## orthorhombic V₃C₂ (Pnma)
MACE-MPA-0 (machine-learned potential) results
lowest optical-branch frequency at the BZ center (negative for an imaginary mode): 112.9 cm^-1

## tetragonal ScY₂AlN₄ (P4̄2m)
SevenNet-l3i5+D3(BJ) (machine-learned potential) results
elastic stiffness coefficient c44: 51.96 GPa

## rhombohedral Ge₂BiSbTe₅ (R3m), under 3 GPa
rev-vdW-DF2 results
unit-cell edge length a: 4.171 angstrom
c-axis length: 52.03 angstrom
theoretical density: 7.079 g/cc
average nearest-neighbor distance ⟨dNN⟩: 2.942 angstrom

## B1 ZrN
r2SCAN+rVV10 results
electronic DOS in a window of about ±0.2 eV centered on the Fermi energy: 0.325 states/eV per atom
average vF: 10.42 10⁵ m/s

## monoclinic V₂WTiO₈ (Pm), using the Hf₂WTiO₈ cell parameters
r2SCAN+rVV10 results
net magnetization: 0.32 μB per atom

## cubic NbC (Fm3̄m), using the HfC cell parameters
DFT-PBE results
electronic DOS in a window of about ±0.2 eV centered on the Fermi energy: 0.426 states/eV per atom
average vF: 7.236 10⁵ m/s

## tetragonal Li₄CuF₅ (I4/mmm)
DFT-r2SCAN results
electronic DOS in a window of about ±0.2 eV centered on the Fermi energy: 0.051 states/eV per atom

## tetragonal TiNbRu₂ (P4/mmm), uniaxial [110] strain of -2.25%, laterally clamped
DFT-PBEsol results
electronic DOS in a window of about ±0.2 eV centered on the Fermi energy: 0.749 states/eV per atom
average vF: 3.694 10⁵ m/s
strain energy per atom: 9.766 meV atom⁻¹
σ (uniaxial, tension positive): -8.664 GPa

## cubic ReO3 (Pm-3m), +2% uniaxial strain along [001], other dimensions held
DFT-PBE results
remark: doubtful
electronic DOS in a window of about ±0.2 eV centered on the Fermi energy: 0.231 states/eV per atom

## moissanite-6H (SiC), initialized in form 2 of P63mc
PBE0@PBE results
theoretical min. direct gap: 4.827 eV
lab value: SiC (3C, F-43m): smallest direct gap 6.0 eV (298 K)

## Mg3CdZn2O6 (P3m1)
DFT-PBEsol results
harmonic average of the effective mass of holes over crystal directions: 1.079 m_0

## tetragonal KNbO₃
optB88-vdW results
formation energy per atom: -2.89 eV/atom
lab value: KNbO3 (orthorhombic perovskite, Amm2): formation enthalpy -1336 kJ/mol (powder, 298 K, oxide melt solution calorimetry with thermochemical cycle)

## rhombohedral InGaNSb (R3m), uniaxial strain ε = -0.8% along [0001]
DFT-PBEsol results
unit-cell edge length a: 3.886 angstrom
c-axis length: 19.61 angstrom
theoretical density: 6.221 g/cc
average nearest-neighbor distance ⟨dNN⟩: 2.180 angstrom
minimum distance from Sb to its nearest neighbors: 2.561 angstrom
longest center-to-vertex distance in the Sb coordination polyhedron: 2.844 angstrom

## cubic Mn₃AlC (Pm3̄m), uniaxial [110] strain of -2.4%, laterally clamped
DFT-PBE results
average nearest-neighbor distance ⟨dNN⟩: 2.031 angstrom
minimum distance from Al to its nearest neighbors: 2.623 angstrom
longest center-to-vertex distance in the Al coordination polyhedron: 2.687 angstrom

## tetragonal FeNiSi₄ (P4/mmm)
DFT-r2SCAN results
theoretical density: 4.929 g/cc
average nearest-neighbor distance ⟨dNN⟩: 2.303 angstrom
unit-cell edge length a: 3.775 angstrom
c-axis length: 5.364 angstrom
average distance from the Fe site to its 8 nearest neighbors: 2.297 angstrom

## tetragonal Si₅C₄Ge (I4̄m2), uniaxial [001] strain of +1.5%, laterally clamped
DFT-r2SCAN results
average nearest-neighbor distance ⟨dNN⟩: 1.953 angstrom
minimum distance from Ge to its nearest neighbors: 2.329 angstrom
longest center-to-vertex distance in the Ge coordination polyhedron: 2.329 angstrom